Calculated properties

Calculations on MgScRu (P-62m) with vdW-DF3-opt1 yield a volume of 17.4 Å³/atom. Calculations on HgZn5O6 (C2/m) with HSE06 yield a volume of 10.6 Å³/atom. Calculations on Al3P2As (I-4m2) (under 2 GPa) with PBEsol yield a volume of 20.8 Å³/atom. Calculations on In2CdF4 (I4/mmm) with HISS yield a theoretical band gap of 1.90 eV. Calculations on Sr2SeH2 (P-3m1) with r²SCAN+D4 yield a mean electron mass of 0.58 m_e. Calculations on FeS (P63/mmc) with r²SCAN yield a lowest optical phonon at the zone centre (negative if imaginary) of 36.47 cm⁻¹. With PBEsol, we obtain for GaIrS (Pmn2_1) an energy of formation of -0.48 eV/atom. With LDA, we obtain for stannic oxide (SnO2) (C2/m) (remark: doubtful: it includes the strain energy of another functional's geometry) an energy of formation of -1.99 eV/atom. As measured, SnO2 (rutile, P42/mnm) has a formation enthalpy of -138.8 kcal/mol. With BEEF-vdW, we obtain for SbNO (Cc) (+0.5% isotropic strain within the (001) plane) an energy relative to the unstrained cell of 0.037 meV/atom and a mean in-plane stress, positive in tension of 0.144 GPa. Calculations on zinc-blende SiGe (under 4.5 GPa) with PBEsol (remark: without LO-TO splitting) yield a top optical phonon of 427 cm-1. Measurements on Si0.5Ge0.5 (diamond-type random alloy, Fd-3m) find a highest zone-centre phonon of 490 cm⁻¹ (film, 300 K, Raman scattering). Calculations on ZrSn2S3Se3 (P3m1) (+0.75% uniaxial strain along [11-20]) with rVV10 (remark: without LO-TO splitting) yield a top optical phonon of 304 cm-1. Calculations on GaIn2Te2Se (P-3m1) with r²SCAN+SOC (remark: doubtful) yield a density of states within about 0.2 eV of the Fermi level of 0.403 states/eV per atom. With HSE06, we obtain for WVNbTi (F-43m) (under 3 GPa) (remark: without LO-TO splitting) a top optical phonon of 234 cm-1. Calculations on V3Zn6AlGa2 (C2/m) with r²SCAN yield an energy of formation of -0.18 eV/atom. Calculations on ScCsO2 (P6_3/mmc) with HSE06 yield a mean electron mass of 0.42 m_e. Calculations on AlZnPd4Zr2 (P-3m1) with PBEsol yield an elastic constant C33 of 261.2 GPa, an elastic constant C44 of 42.35 GPa, a Poisson's ratio (Hill average) of 0.356, a longitudinal speed of sound in a polycrystal of 5.113 km/s, a transverse speed of sound in a polycrystal of 2.417 km/s and an elastic Debye temperature of 316.9 K.